First-principles data

BaHg2 (space group Imma, #74) by DFT-HSE06 → calculated band gap 0.00 eV
WMoO6 (space group Pm), sheet, 1 layer by HSEsol → calculated band gap 2.40 eV
Sr3CaPd4Ag4 (space group Pmm2, #25) by DFT-PBEsol → calculated band gap 0.00 eV
MnRhCoGa (space group F-43m), (110) surface, 8.2 Å film by DFT-PBEsol → calculated band gap 0.00 eV
IrAgAuZn6 (space group Cm, #8) by SOGGA → calculated band gap 0.00 eV
HfPdAu2 (space group Pmmn, #59) by DFT-PBEsol → calculated band gap 0.00 eV
ScGe2(001) slab (space group Cmcm, #63), 5.7 Å film by DFT-HSE06 → calculated band gap 0.00 eV [experimental value: bulk ScGe2 (Cmcm): band gap = 0 eV (a metal, no gap)]
W2B(101) slab (space group I4/mcm, #140), 7.2 Å film by AM05 → calculated band gap 0.00 eV [experimental value: bulk W2B (I4/mcm): band gap = 0 eV (a metal, no gap)]
Zr2AlN(11-20) slab (space group R-3m, #166), 9.6 Å film by DFT-HSE06 → calculated band gap 0.00 eV
ZrTa5Mo6 (space group Immm, #71) by DFT-HSE06 → calculated band gap 0.00 eV
In4Sb3P (space group P-43m, #215) by WC → calculated band gap 0.00 eV
Na4AgCl5(11-20) slab (space group R-3m, #166), 4.0 Å film by HSE12 → calculated band gap 4.81 eV
SrTiNiAs2 (space group I-4m2, #119) by DFT-HSE06 → calculated band gap 0.47 eV
LiBa2Sr2B3N6 (space group Fmmm, #69) by DFT (LDA) → calculated band gap 2.01 eV
Mg5Au3 (space group I4/mcm, #140) by r2SCAN+SOC → calculated band gap 0.00 eV
In5GaP6 (space group C2, #5) by DFT-PBEsol → calculated band gap 0.70 eV
LiMgPdSn(110) slab (space group F-43m, #216), 4.5 Å film by DFT-PBEsol → calculated band gap 0.00 eV
Rb2CaCl2I2 (space group I4/mmm, #139) by DFT-HSE06 → calculated band gap 5.15 eV
Co4PtNi(11-20) slab (space group P6/mmm, #191), 4.0 Å film by DFT-HSE06 → calculated band gap 0.00 eV
1T-NbSe2 by HSE06+D3(BJ) → calculated band gap 0.00 eV [experimental value: NbSe2 (2H, P63/mmc): band gap = 0 eV (a metal, no gap)]
VFeGa, slab model of the (110) surface, about 10 Å thick by DFT-HSE06 → calculated band gap 0.00 eV
AsP3 (space group R3m) by HSE06+D3(BJ) → calculated band gap 0.00 eV
LaVO4(001) slab (space group I41/a, #88), 14.8 Å film by HISS+SOC → calculated band gap 5.35 eV [experimental value: bulk LaVO4 (monoclinic monazite, P21/c): band gap = 3.5 eV (powder)]
GaB4As5(100) slab (space group Imm2, #44), 6.9 Å film by HISS → calculated band gap 1.49 eV